r²SCAN+rVV10 predicts that the cadmium tin selenide Cd₂SnSe₄ [Imma, No. 74] has a computed bandgap energy of 0.0 eV.
r2SCAN gives the titanium cobalt germanide TiCoGe [Pnma, No. 62] an elastic shear modulus of 74 GPa and a modulus of elasticity in tension of 193 GPa.
a test of r²SCAN+U+rVV10's magnetic order (no splitting calculated) gives the sodium manganese fluoride NaMnF₄ [P2₁/c, No. 14] an average altermagnetic splitting ⟨ΔE⟩ from HSE06 of 0.000 eV.
PBEsol+DMFT at 600 K, paramagnetic predicts that the beryllium manganese fluoride BeMnF₄ [Cmcm, No. 63] (double counting: following, kelvin: 600) has a DMFT band gap in the paramagnetic phase of 7.4 eV, a DMFT long-time local moment along one axis in the paramagnetic state, maximum over sites of 4.9 Bohr magnetons and a largest equal-time local moment along one axis in DMFT of 4.93 Bohr magnetons.
r2SCAN predicts that AlLiKRbF₆ [F4̄3m, No. 216] has an elastic shear modulus of 24 GPa and a modulus of elasticity in tension of 64 GPa.
PBEsol predicts that Na2Ca3Sb4 [P21/c] has a total magnetic moment per atom of 0.0 μ_B/atom.
r2SCAN predicts that FeCoNi₂Be₆ intermetallic [P4/mmm, No. 123] has a V/N of 9 Å³ per atom.
r2SCAN predicts that the strontium niobium oxide SrNb₃O₆ [Immm, No. 71] has a V/N of 13 Å³ per atom.
Experimentally, PbHfO3 (Pbam) has a volume of 14.12 Å³/atom (diffraction). r2SCAN gives the lead hafnium oxide PbHfO₃ [Pnma, No. 62] a V/N of 15 Å³ per atom.
PBE gives Ca3AsN [Pm-3m] a computed minimum direct band gap of 0.73 eV.
r2SCAN gives Ir₂CrMnO₅F₃ [Pmn2₁, No. 31] an E_form of -1.9 eV/atom.
r2SCAN gives the manganese palladium copper germanide MnPdCuGe [I4̄m2, No. 119] an E_form of -0.2 eV/atom.
r2SCAN gives BaMnBeAs2 [I-4m2] a total magnetic moment per atom of 0.0 μ_B/atom.
PBE predicts that the iron silicide Fe₂Si [P3̄m1, No. 164] has a V/N of 11 Å³ per atom.
r2SCAN gives EuCO₃ [Pnma, No. 62] a computed bandgap energy of 0.4 eV.
r2SCAN predicts that AlNaGeO₄ [Cmc2₁, No. 36] has an E_form of -2.3 eV/atom.